{"formula": "KMg4Sb3", "sg": "R-3m", "xc": "r²SCAN", "computed E_g (direct) [eV]": 1.205}
{"formula": "Cd₄CsAs₃", "sg": "P4/mmm", "xc": "HSE06", "computed E_g (direct) [eV]": 0.821}
{"formula": "In₄P₃Bi", "sg": "P4̄3m", "xc": "TASK", "computed band gap [eV]": 0.5}
{"formula": "Hg₄Se₃Te", "sg": "R3m", "case": "+1.2% (112̄0) biaxial strain", "xc": "PBEsol", "computed band gap [eV]": 0.0}
{"formula": "Mn₂Sr₂OTe₂F₂", "sg": "I4/mmm", "xc": "HSE06", "remark": "without LO-TO splitting", "ω_max(Γ) [cm-1]": 361}
{"formula": "Ge₅Sn₃", "sg": "R3m", "xc": "r²SCAN", "remark": "without LO-TO splitting", "ω_max(Γ) [cm-1]": 260}
{"formula": "AuAg₂MnS₄", "sg": "I4̄2m", "case": "+0.5% (001) biaxial strain", "xc": "MACE-MPA-0 (machine-learned potential)", "remark": "doubtful: it relaxed to a cell whose proportions differ from the given one's by over 8%; without LO-TO splitting", "ω_max(Γ) [cm-1]": 343}
{"formula": "HgCdSeTe", "sg": "Pm", "xc": "WC", "remark": "doubtful: it includes the strain energy of another functional's geometry", "heat of formation [eV atom⁻¹]": -0.3}
{"formula": "Al₃Cu₃Ir₂NiHf₃", "sg": "Imm2", "xc": "MACE-MPA-0 (machine-learned potential)", "volume [A^3/atom]": 15}
{"formula": "cubic TiBaO₃", "sg": "Pm3̄m", "xc": "rigid-ion Morse (force field)", "volume [A^3/atom]": 13, "measured": "volume = 12.87 Å³/atom (diffraction)"}
{"formula": "CuAg₂Pt₃", "sg": "P3̄m1", "xc": "r²SCAN", "length of lattice vector a [angstrom]": 2.769, "lattice constant c [angstrom]": 13.74, "calculated density [g/cm^3]": 15.73, "average nearest-neighbor distance [angstrom]": 2.697, "min. Pt–1NN distance [angstrom]": 2.624, "maximum first-shell Pt–neighbour separation r_max [angstrom]": 2.886}
{"formula": "CuCoW", "sg": "Imm2", "case": "at the lattice parameters of WCoPt", "xc": "PBEsol", "remark": "without LO-TO splitting", "ω_max(Γ) [cm-1]": 210}
{"formula": "Rh₃Ti₅", "sg": "P4/mmm", "xc": "PET-OMat-S (machine-learned potential)", "K_0 [GPa]": 158}
{"formula": "In3PSb2", "sg": "Imm2", "xc": "LDA", "volume [A^3/atom]": 31}
{"formula": "SiO₂", "sg": "C2", "case": "+0.75% uniaxial strain parallel to [100]", "xc": "r²SCAN", "computed E_g (direct) [eV]": 6.512, "measured": "unstrained SiO2 (P42/mnm): optical gap = 8.75 eV (single crystal, 290 K, optical absorption threshold)"}
{"formula": "AgYLaCa", "sg": "P4mm", "xc": "PBEsol", "heat of formation [eV atom⁻¹]": -0.1}
{"formula": "Ag₃PS₄", "sg": "P4̄3m", "xc": "HSE06", "remark": "without LO-TO splitting", "ω_max(Γ) [cm-1]": 503}
{"formula": "Zn₅YSb", "sg": "P4/mmm", "xc": "PBEsol", "C33 [GPa]": 128.9, "C44 [GPa]": 29.89, "Poisson's ratio (Voigt–Reuss–Hill average)": 0.296, "polycrystalline longitudinal elastic wave velocity v_l [km s⁻¹]": 4.080, "shear sound speed (polycrystalline) [km s⁻¹]": 2.197, "θ_D from elastic constants [K]": 271.1}
{"formula": "Sc₄CNO₂", "sg": "I4/mmm", "xc": "r²SCAN", "length of lattice vector a [angstrom]": 4.522, "lattice constant c [angstrom]": 8.971, "calculated density [g/cm^3]": 4.307, "average nearest-neighbor distance [angstrom]": 2.243}
{"formula": "NaTlCdSe2", "sg": "C2/m", "xc": "PBEsol", "heat of formation [eV atom⁻¹]": -0.6}
{"formula": "SrBaSi", "sg": "F4̄3m", "xc": "r²SCAN", "remark": "without LO-TO splitting", "ω_max(Γ) [cm-1]": 173}
{"formula": "C₂HgN₂", "sg": "I4̄2d", "xc": "PET-OMAD-S+D3(BJ) (machine-learned potential)", "remark": "without LO-TO splitting", "ω_max(Γ) [cm-1]": 2227, "measured": "highest zone-centre phonon = 2194 cm⁻¹ (infrared spectroscopy)"}
{"formula": "hexagonal GaTe", "sg": "P6₃/mmc", "xc": "GW (G₀W₀@r2SCAN)", "computed E_g (direct) [eV]": 1.663, "measured": "GaTe (P63/mmc): smallest direct gap = 1.45 eV (film, optical transmission)"}
{"formula": "Ir₂LaB₂N", "sg": "I4/mmm", "case": "+1.6% uniaxial strain parallel to [001]", "xc": "optB88-vdW", "volume [A^3/atom]": 13}
{"formula": "BeSr₂As₂", "sg": "Cmc2₁", "case": "at the lattice parameters of Sr₂BeP₂", "xc": "PBEsol", "remark": "without LO-TO splitting", "ω_max(Γ) [cm-1]": 542}
{"formula": "MgGa2Se4", "sg": "P-42m", "xc": "HSE06", "remark": "doubtful", "hole effective mass m_h* harmonically averaged over directions [m₀]": 0.769}
{"formula": "TiNiCuAl", "sg": "F-43m", "case": "+1% biaxial strain in the (001) plane", "xc": "HSE12s", "remark": "without LO-TO splitting", "ω_max(Γ) [cm-1]": 318}
{"formula": "Bi₂SiO₅", "sg": "Cmc2₁", "case": "under +2.4% shear between [001] and [010]", "xc": "r²SCAN", "remark": "without LO-TO splitting", "ω_max(Γ) [cm-1]": 1035}
{"formula": "ZrTaO4F", "sg": "P2221", "xc": "r²SCAN", "heat of formation [eV atom⁻¹]": -3.4}
{"formula": "MgGeP₂O₈", "sg": "C2/m", "xc": "r²SCAN", "lowest optical phonon frequency at Γ (imaginary shown as negative) [cm-1]": 157.7, "lattice thermal conductivity (κ_xx + κ_yy + κ_zz)/3 at 300 K [W/m-K]": 10.27, "orientation-averaged phonon thermal conductivity at 300 K for isotopically pure material [W/m-K]": 10.42}
{"formula": "TiRuAl", "sg": "P-62m", "xc": "HSE06", "computed band gap [eV]": 0.0}
{"formula": "Al₃In₂P₅", "sg": "I4̄m2", "xc": "HSE06", "computed E_g (direct) [eV]": 2.365}